First-principles data

- intermetallic CoCuAl2 [P4/mmm], at 8 GPa: DFT-PBE (remark: without LO-TO splitting) highest Γ-point phonon frequency 387 1/cm
- ZnGeN2 [R3m]: DFT-PBEsol (remark: without LO-TO splitting) highest Γ-point phonon frequency 767 1/cm; vs observed: ZnGeN2 (Pna21): highest zone-centre phonon 785.9 cm⁻¹ (single crystal, polarized micro-Raman)
- ScSbO4 [I41/amd]: MACE-MPA-0 (machine-learned potential) (remark: without LO-TO splitting) highest Γ-point phonon frequency 812 1/cm
- intermetallic FeCo2Ni4Au [Pmm2]: MACE-MPA-0 (machine-learned potential) (remark: without LO-TO splitting) highest Γ-point phonon frequency 240 1/cm